With DFT-PBEsol, we obtain for AuPdIn (F$\bar{4}$3m, cubic) a density of states within about 0.2 eV of the Fermi energy of 0.437 states/eV per atom, an average band velocity magnitude at E$_{F}$ of 9.646 10⁵ m/s, an elastic stiffness c11 of 102.4 GPa, an elastic stiffness c12 of 117.3 GPa, an elastic stiffness c44 of -13.91 GPa and a direction-averaged ω$_{p}$ of 7.478 eV.
Calculations on hexagonal tungsten carbide (P$\bar{6}$m2, hexagonal) (uniaxial strain ε = +1.2% along [0001]) with DFT-PBEsol yield a density of states within about 0.2 eV of the Fermi energy of 0.140 states/eV per atom, a direction-averaged ω$_{p}$ of 3.179 eV, an ω$_{p}$ (basal plane) of 3.065 eV, a Drude plasma frequency for light polarized along c of 3.395 eV, a ρ × λ (directional average) of 27.29 10⁻¹⁶ Ω m² and an in-plane ρ$_{0}$ × λ (⊥ c) of 28.03 10⁻¹⁶ Ω m².
Calculations on AlCu (R$\bar{3}$m, rhombohedral) (constrained to the PtCu lattice) with DFT-PBEsol yield a density of states within about 0.2 eV of the Fermi energy of 0.328 states/eV per atom, an average band velocity magnitude at E$_{F}$ of 8.570 10⁵ m/s, a direction-averaged ω$_{p}$ of 7.785 eV, an ω$_{p}$ (basal plane) of 8.018 eV, a Drude plasma frequency for light polarized along c of 7.297 eV and a ρ × λ (directional average) of 8.155 10⁻¹⁶ Ω m².
With PW91, we obtain for VNbCN (P3m1) (on the lattice of HfNbCN) a density of states within about 0.2 eV of the Fermi energy of 0.671 states/eV per atom and an average band velocity magnitude at E$_{F}$ of 2.964 10⁵ m/s.
Calculations on Ru$_{2}$CuNi (P3m1, trigonal) (constrained to the Ru$_{2}$IrNi lattice) with DFT-PBE yield a density of states within about 0.2 eV of the Fermi energy of 1.151 states/eV per atom and an average band velocity magnitude at E$_{F}$ of 3.008 10⁵ m/s.
Experiment gives TaC (Fm-3m) a shear modulus of 221 GPa, a Young's modulus of 560 GPa, a C11 of 595 GPa (B1, single crystal, ultrasonics) and a C12 of 150 GPa (B1, single crystal, neutron data). Calculations on rock-salt tantalum carbide (Fm$\bar{3}$m, cubic) with DFT (LDA) yield a density of states within about 0.2 eV of the Fermi energy of 0.310 states/eV per atom, an average band velocity magnitude at E$_{F}$ of 9.637 10⁵ m/s, an isotropic shear modulus μ (Hill approximation) of 235.7 GPa, a Young's modulus E in the Hill approximation of 580.3 GPa, an elastic stiffness c11 of 805.6 GPa and an elastic stiffness c12 of 136.3 GPa.
With DFT-r2SCAN, we obtain for gallium (Cmce, orthorhombic) ([010], [001] shear strain component = +5.4%) a density of states within about 0.2 eV of the Fermi energy of 0.176 states/eV per atom, an average band velocity magnitude at E$_{F}$ of 8.386 10⁵ m/s, a direction-averaged ω$_{p}$ of 5.569 eV, a ρ × λ (directional average) of 20.22 10⁻¹⁶ Ω m², a strain-induced change in total energy of 8.468 meV per atom and a shearing stress (τ) of 2.618 GPa.
Calculations on WVC$_{2}$ (P$\bar{6}$m2, hexagonal) with DFT-PBE yield a density of states within about 0.2 eV of the Fermi energy of 0.696 states/eV per atom and an average band velocity magnitude at E$_{F}$ of 2.559 10⁵ m/s.
Calculations on rock-salt scandium nitride (Fm$\bar{3}$m, cubic) (pressurized to 1.5 GPa) with DFT-PBE yield a density of states within about 0.2 eV of the Fermi energy of 0.024 states/eV per atom.
With DFT-PBEsol, we obtain for tin arsenide (I4mm, tetragonal) a density of states within about 0.2 eV of the Fermi energy of 0.268 states/eV per atom, an average band velocity magnitude at E$_{F}$ of 13.30 10⁵ m/s, a direction-averaged ω$_{p}$ of 7.232 eV, an ω$_{p}$ (basal plane) of 8.553 eV, a Drude plasma frequency for light polarized along c of 3.253 eV and a ρ × λ (directional average) of 12.95 10⁻¹⁶ Ω m².
With DFT-r2SCAN, we obtain for TaMo2 (I4/mmm) a density of states within about 0.2 eV of the Fermi energy of 0.403 states/eV per atom, an average band velocity magnitude at E$_{F}$ of 8.148 10⁵ m/s, a direction-averaged ω$_{p}$ of 6.951 eV, an ω$_{p}$ (basal plane) of 7.189 eV, a Drude plasma frequency for light polarized along c of 6.449 eV and a ρ × λ (directional average) of 9.300 10⁻¹⁶ Ω m².
Calculations on RuIrGeV (P4mm, tetragonal) with DFT-PBE yield a density of states within about 0.2 eV of the Fermi energy of 0.843 states/eV per atom and an average band velocity magnitude at E$_{F}$ of 3.751 10⁵ m/s.
With DFT (LDA), we obtain for RuRh (P$\bar{3}$m1, trigonal) a density of states within about 0.2 eV of the Fermi energy of 0.964 states/eV per atom and an average band velocity magnitude at E$_{F}$ of 4.767 10⁵ m/s.
Calculations on rhombohedral Sb (R-3m) (+2% biaxial strain in the (0001) plane) with DFT-PBEsol (remark: doubtful) yield a density of states within about 0.2 eV of the Fermi energy of 0.081 states/eV per atom, a direction-averaged ω$_{p}$ of 2.900 eV, an ω$_{p}$ (basal plane) of 3.274 eV, a Drude plasma frequency for light polarized along c of 1.947 eV, an in-plane ρ$_{0}$ × λ (⊥ c) of 49.51 10⁻¹⁶ Ω m² and a product of resistivity and electron mean free path along the c direction of 100.9 10⁻¹⁶ Ω m².
Calculations on WMo (P4/nmm) with DFT-r2SCAN yield a density of states within about 0.2 eV of the Fermi energy of 0.460 states/eV per atom and an average band velocity magnitude at E$_{F}$ of 5.561 10⁵ m/s.
Calculations on yttrium monotelluride (P$\bar{6}$m2, hexagonal) (constrained to the ZrTe lattice) with DFT-r2SCAN yield a density of states within about 0.2 eV of the Fermi energy of 1.168 states/eV per atom and an average band velocity magnitude at E$_{F}$ of 2.972 10⁵ m/s.
Experimentally, Nb (Im-3m) at ambient pressure has a plasma energy of 7.91 eV (from infrared Drude fit, optical) and a product of resistivity and mean free path of 3.7 10⁻¹⁶ Ω m² (the empirical constant of Goodman and Kuhn). Calculations on niobium (Im$\bar{3}$m, cubic) (pressurized to 5 GPa) with DFT-PBEsol yield a density of states within about 0.2 eV of the Fermi energy of 1.428 states/eV per atom, an average band velocity magnitude at E$_{F}$ of 5.911 10⁵ m/s, a direction-averaged ω$_{p}$ of 9.665 eV and a ρ × λ (directional average) of 3.753 10⁻¹⁶ Ω m².
Calculations on TaWMo$_{2}$ (F$\bar{4}$3m, cubic) with PW91 yield a density of states within about 0.2 eV of the Fermi energy of 0.433 states/eV per atom and an average band velocity magnitude at E$_{F}$ of 7.444 10⁵ m/s.
Calculations on Ti2HfCN2 (P3m1) with DFT (LDA) yield a density of states within about 0.2 eV of the Fermi energy of 0.356 states/eV per atom.
With DFT (LDA), we obtain for γ-titanium aluminide (P4/mmm, tetragonal) a density of states within about 0.2 eV of the Fermi energy of 0.871 states/eV per atom and an average band velocity magnitude at E$_{F}$ of 3.789 10⁵ m/s.
Calculations on TaW$_{7}$ (Im$\bar{3}$m, cubic) with DFT-PBE yield a density of states within about 0.2 eV of the Fermi energy of 0.424 states/eV per atom.
With PBE+SOC, we obtain for NbTi$_{3}$N$_{4}$ (P4/mmm, tetragonal) (constrained to the HfTi$_{3}$N$_{4}$ lattice) a density of states within about 0.2 eV of the Fermi energy of 0.429 states/eV per atom.
Calculations on rock-salt NbC (Fm-3m) with PBE+SOC yield a density of states within about 0.2 eV of the Fermi energy of 0.358 states/eV per atom and an average band velocity magnitude at E$_{F}$ of 8.135 10⁵ m/s.
Calculations on AlB2-type titanium diboride (P6/mmm, hexagonal) (-4.5% (0001) biaxial strain) with DFT-r2SCAN yield a density of states within about 0.2 eV of the Fermi energy of 0.109 states/eV per atom, a direction-averaged ω$_{p}$ of 4.155 eV, an ω$_{p}$ (basal plane) of 4.162 eV, a Drude plasma frequency for light polarized along c of 4.139 eV, a ρ × λ (directional average) of 21.15 10⁻¹⁶ Ω m² and an in-plane ρ$_{0}$ × λ (⊥ c) of 20.77 10⁻¹⁶ Ω m².
With AM05, we obtain for CsCl-type HfOs a density of states within about 0.2 eV of the Fermi energy of 0.178 states/eV per atom, an isotropic shear modulus μ (Hill approximation) of 127.5 GPa, a Young's modulus E in the Hill approximation of 325.9 GPa, an elastic stiffness c11 of 442.8 GPa, an elastic stiffness c12 of 146.4 GPa and an elastic stiffness c44 of 115.3 GPa.
Calculations on SrAl$_{4}$ (I4/mmm, tetragonal) with DFT-PBEsol yield a density of states within about 0.2 eV of the Fermi energy of 0.256 states/eV per atom, a direction-averaged ω$_{p}$ of 4.389 eV, an ω$_{p}$ (basal plane) of 5.045 eV, a ρ × λ (directional average) of 20.39 10⁻¹⁶ Ω m² and an in-plane ρ$_{0}$ × λ (⊥ c) of 15.99 10⁻¹⁶ Ω m².
Calculations on fcc iridium (pressurized to 8 GPa) with DFT-PBE yield a density of states within about 0.2 eV of the Fermi energy of 0.936 states/eV per atom and an average band velocity magnitude at E$_{F}$ of 7.778 10⁵ m/s.
With DFT-PBEsol, we obtain for Li2RhAl (F-43m) (on the lattice of Li2RhGa) a density of states within about 0.2 eV of the Fermi energy of 0.325 states/eV per atom and an average band velocity magnitude at E$_{F}$ of 7.908 10⁵ m/s.
With DFT (LDA), we obtain for α-Ti (P63/mmc) (at 10 GPa) a density of states within about 0.2 eV of the Fermi energy of 0.993 states/eV per atom and an average band velocity magnitude at E$_{F}$ of 2.710 10⁵ m/s.
With DFT-PBEsol, we obtain for NbAlC2 (P3m1) (remark: doubtful: the cell's symmetry or starting geometry may have kept it from a lower structure) a density of states within about 0.2 eV of the Fermi energy of 0.293 states/eV per atom, an average band velocity magnitude at E$_{F}$ of 3.963 10⁵ m/s, a direction-averaged ω$_{p}$ of 3.380 eV, an ω$_{p}$ (basal plane) of 2.921 eV, a Drude plasma frequency for light polarized along c of 4.147 eV and a ρ × λ (directional average) of 18.57 10⁻¹⁶ Ω m².
Calculations on LaAu (Cmcm, orthorhombic) with DFT-r2SCAN yield a density of states within about 0.2 eV of the Fermi energy of 0.655 states/eV per atom and an average band velocity magnitude at E$_{F}$ of 4.708 10⁵ m/s.
Calculations on TiRu (Pm$\bar{3}$m, cubic) (constrained to the ZrRu lattice) with DFT-r2SCAN yield a density of states within about 0.2 eV of the Fermi energy of 0.242 states/eV per atom.